Calculated properties

When PdCoNiSn4 (No. 1) is calculated with r2SCAN, the volume is 18.6 Å³ per atom.

We ran PBEsol on SnSi4C2Ge3 (Imm2) and found that its volume is 17.1 Å³ per atom.

We ran SevenNet-0 (machine-learned potential) on ZrTiO4 (P2/c) and found that its volume is 11.0 Å³ per atom.

When PtCuAl4 (C2/m) is calculated with r2SCAN+D3(BJ)-ATM, the volume is 16.3 Å³ per atom.

We ran PBEsol on CdTe (Pbca) and found that its volume is 36.1 Å³ per atom. As measured, CdTe (F-43m) has a volume of 34.01 Å³/atom (diffraction).

When TaAu2 (No. 65) is calculated with PET-OMat-S (machine-learned potential), the volume is 17.4 Å³ per atom.

We ran vdW-DF3-opt1 on Sn2GeSSe5 (No. 8) and found that its volume is 24.2 Å³ per atom.

We ran SCAN+rVV10 on ScNi4Au (F-43m) and found that its volume is 12.6 Å³ per atom.

We ran r2SCAN+D3(BJ) on Ti4VN4 (No. 87) and found that its volume is 10.0 Å³ per atom.

When BeCN2 (No. 119) is calculated with PBEsol, the volume is 9.4 Å³ per atom.

When Cu3Ag4AuAl (No. 8) is calculated with PBEsol, the volume is 14.8 Å³ per atom.

When LaTiSb2 (P4/nmm) is calculated with PET-MAD-S 1.6 (machine-learned potential), the volume is 26.9 Å³ per atom.